RPBE gives fcc nickel a V/N of 11.2 Å³ per atom. As measured, it has a volume of 10.94 Å³/atom (293 K, diffraction).
PBE gives Al₄AsPSb₂ (Pm) (Pm ordering, 46% unlike pairs) a V/N of 25.9 Å³ per atom.
PET-OMat-S (machine-learned potential) gives ordered Mg₀.₄Zn₀.₆O (R3m) (under biaxial strain of -2.4% in the (0001) plane) a V/N of 12.0 Å³ per atom.
PBEsol predicts that CsCl-type lithium auride (Pm3̄m) (remark: doubtful) has a V/N of 14.7 Å³ per atom.
CHGNet 0.3.0 (machine-learned potential) predicts that WNb₂C₃ (P3̄m1) (under 10 GPa pressure) has a V/N of 10.7 Å³ per atom.
r2SCAN predicts that Hf₂Nb₃N₅ (R3̄m) (under 5 GPa pressure) has a V/N of 10.9 Å³ per atom.
PET-OMat-S (machine-learned potential) predicts that CsCl-type rhodium aluminide has a V/N of 13.5 Å³ per atom.
PET-MAD-S 1.6+D3(BJ) (machine-learned potential) predicts that InVN₂Cl₂ (Cm) (under biaxial strain of -3% in the (100) plane) has a V/N of 18.2 Å³ per atom.
r2SCAN gives ordered Ti₀.₅Zr₀.₅O₂ (R3̄m) (under 5 GPa pressure) a V/N of 10.0 Å³ per atom.
PBE predicts that MgSiO₃ (magnesium metasilicate) (Ibam) has a V/N of 14.3 Å³ per atom. When MgSiO3 (Pbca) is measured, the volume is 10.39 Å³/atom (diffraction).
PET-OMat-S (machine-learned potential) gives Li₂CuAlAs₂ (R3m) (under 5 GPa pressure) a V/N of 15.9 Å³ per atom.
SevenNet-0 (machine-learned potential) gives Bi₂FeAlO₆ (R3) (under uniaxial strain of +1.2% in the [11̄00] direction) (remark: not the ground state) a V/N of 12.0 Å³ per atom.